Crystal & Symmetry & Case & Method & Remark & Result & lab value \\
\hline
Ti & P6/mmm & under 3 GPa & GGA-PBEsol & - & mean carrier speed at the Fermi energy 2.430 10⁵ m/s; G$_H$ 66.26 GPa; modulus of elasticity (Hill average) 169.9 GPa; C$_{11}$ 218.7 GPa; C$_{12}$ 96.21 GPa; C$_{13}$ 66.00 GPa & Ti (P6/mmm) at ambient pressure: shear modulus 60 GPa (polycrystal, resonant ultrasound), Young's modulus 152 GPa (polycrystal, resonant ultrasound), C11 178.9 GPa (300 K, measured polycrystal stiffness), C12 90.2 GPa (300 K, measured polycrystal stiffness), C13 60.8 GPa (300 K, measured polycrystal stiffness) \\
HfAl$_3$ & Pm$\bar{3}$m & in the unit cell of HfIr$_3$ & LDA & doubtful & mean carrier speed at the Fermi energy 8.017 10⁵ m/s & - \\
B2 CoAl & Pm-3m & +1.5% uniaxial strain along [110] & BLYP & doubtful & mean carrier speed at the Fermi energy 2.733 10⁵ m/s & - \\
L12 AuCu$_3$ & Pm$\bar{3}$m & - & vdW-DF-cx & doubtful & mean carrier speed at the Fermi energy 8.619 10⁵ m/s & - \\
Pd$_2$CuAu & P3m1 & in the unit cell of Pd$_2$CuIn & WC & - & mean carrier speed at the Fermi energy 3.520 10⁵ m/s & - \\
AuCu3-type YIn$_3$ & - & -1.5% (001) biaxial strain & LDA & doubtful & mean carrier speed at the Fermi energy 7.065 10⁵ m/s & - \\
KSn & Cmcm & - & LDA & doubtful & mean carrier speed at the Fermi energy 4.415 10⁵ m/s & - \\
B2 MgSc & - & - & r²SCAN & doubtful & mean carrier speed at the Fermi energy 3.611 10⁵ m/s & - \\
Au$_2$SnIn & P3m1 & - & WC & - & mean carrier speed at the Fermi energy 10.02 10⁵ m/s & - \\
AuLi & P6$_3$/mmc & - & r²SCAN & doubtful & mean carrier speed at the Fermi energy 8.127 10⁵ m/s & - \\